Simulation summary

With DFT-r2SCAN, we obtain for AgAsSe2 (R-3m) (under 0.5 GPa pressure) a lattice constant a of 3.885 Å, a lattice constant c of 19.54 Å, a density of 6.646 g/cm³, a mean distance to the nearest neighbour of 2.748 Å, a shortest distance from As to its first shell of neighbours of 2.723 Å and a longest distance from As to its first shell of neighbours of 2.723 Å. In the lab, AgAsSe2 (R-3m) at ambient pressure shows a = 3.915, c = 20.376 Å (diffraction).

With DFT-PBE, we obtain for Hf9W4Ni (P63/mmc) a lattice constant a of 8.695 Å and a lattice constant c of 8.482 Å.

With DFT-PBEsol, we obtain for weberite-type Y3TaO7 (C222_1) (uniaxial strain ε = +2% along [010]) a lattice constant a of 7.427 Å, a lattice constant b of 10.65 Å, a lattice constant c of 7.360 Å, a density of 6.387 g/cm³, a mean distance to the nearest neighbour of 2.093 Å and a shortest distance from Ta to its first shell of neighbours of 1.933 Å. When Y3TaO7 (C2221) is measured, a = 7.424, b = 10.476, c = 7.452 Å (diffraction, on the paper's own axes).

Calculations on InGaS2 (P-6m2) with PBE+D3(BJ) yield a lattice constant a of 3.736 Å, a lattice constant c of 15.79 Å, a density of 4.328 g/cm³ and a mean distance to the nearest neighbour of 2.444 Å.